Calculated properties

compound, symmetry, case, theory, remark, magnetization M [μB per atom], experiment
BaFe2Si2, I4/mmm, "(101) surface, 11.4 Å film", LDA (VWN), doubtful: the result may owe much to the strain of another method's geometry, 0.55, -
L12 Ni₃Al, -, "(311) surface plane, 4.2 Å thick film", GGA-PBEsol, -, 0.16, -
HfIrCoAl, "F4̄3m, no. 216", "(110) surface plane, 4.3 Å thick film", HISS, -, 0.20, -
Mn₂SnS₆, "C2/m, no. 12", "freestanding sheet, layer number N = 1", HSE, -, 0.67, -
scheelite-type GdVO₄, -, "(001) surface plane, 11.3 Å thick film", r²SCAN, -, 1.17, -
Ca₂IrRhO₆, "C2/m, no. 12", -, r²SCAN, doubtful, 0.00, -
MnSi2, -, "(001) film, about 15 Å thick, with Sn for the outermost Si", LDA, -, 0.09, -
MnFe₅Ni₄, "P4mm, no. 99", "(110) surface plane, 3.4 Å thick film", GGA-PBEsol, -, 2.10, -
SbVO4, P21/c, -, WC, not the ground state, 0.32, -
Pt₅Ni₇, "C2/m, no. 12", "(001) surface plane, 16.4 Å thick film", GGA-PBEsol, -, 0.54, -
YTi₂Ga₂, "I4/mmm, no. 139", "(100) surface plane, 4.0 Å thick film", HISS, -, 0.81, -
RbNdS₂, "R3̄m, no. 166", "(112̄0) surface plane, 4.1 Å thick film", HSE, -, 0.75, -
CsCl-type SmRh, -, "(110) surface plane, 7.2 Å thick film", GGA-PBEsol, -, 2.73, -
Pd₂Ni, "Immm, no. 71", -, HISS, -, 0.58, -
VFeGa, -, "(110) film, about 10 Å thick, with Al for the outermost Ga", r²SCAN, doubtful, 0.18, -
Sc₃CoCu₂, "P4/mmm, no. 123", "(110) surface plane, 8.9 Å thick film", GGA-PBEsol, -, 0.00, -
Mn2Co4ZnIn, P4/mmm, -, GGA-PBEsol, -, 0.97, -
Mg4MnSTe4, I-4, -, HSE, -, 0.50, -
NaNiO₂, "P2₁/c, no. 14", "(110) surface plane, 11.7 Å thick film", GGA-PBEsol, -, 0.25, -
MoCoSi, "F4̄3m, no. 216", "(110) surface plane, 7.8 Å thick film", GGA-PBEsol, -, 0.00, -
Heusler MnFe2Al, Fm-3m, -, r2SCAN+rVV10, not the ground state, 1.60, saturation moment per atom = 0.395 μB (magnetization)
Ag₂Cu₂TeO₆, -, "(010)-oriented slab, thickness ≈ 9 Å, indices referred to the ordered cell", GGA-PBEsol, not the ground state; doubtful, 0.18, -
CoCrAs₂, "Pmn2₁, no. 31", "(100) surface plane, 6.9 Å thick film", LDA, -, 0.57, -
CsAgRuCl₆, "P312, no. 149", -, r²SCAN, -, 0.22, -
MnIr₂Al₄, -, "(0001)-oriented slab, about 13 Å thick, orientation given in the ordered crystal's axes, with gallium in place of the outermost aluminum", HSE03, -, 0.48, -
Ti3Co2Ru2Al, C2/m, -, GGA-PBEsol, -, 0.10, -
FePt₈, -, "(100)-oriented slab, slab thickness ca. 8 Å, Miller indices {110} referred to the underlying cubic lattice", r²SCAN, -, 0.67, -
MnFeSe₂F₂, "Pm, no. 6", -, r2SCAN+rVV10, -, 1.32, -
Zr₂TiVTe₈, "C2/m, no. 12", -, MN15-L, -, 0.13, -
YbNiC₂, "Amm2, no. 38", -, LDA, 4f moments left out, 0.00, -
MnPd₈, "I4/mmm, no. 139", "(110) surface plane, 11.6 Å thick film", HSE, -, 0.81, -
ZrTiCu, -, "(110)-oriented slab, t ≈ 9 Å, outermost Cu atoms replaced with Ag", r²SCAN, -, 0.37, -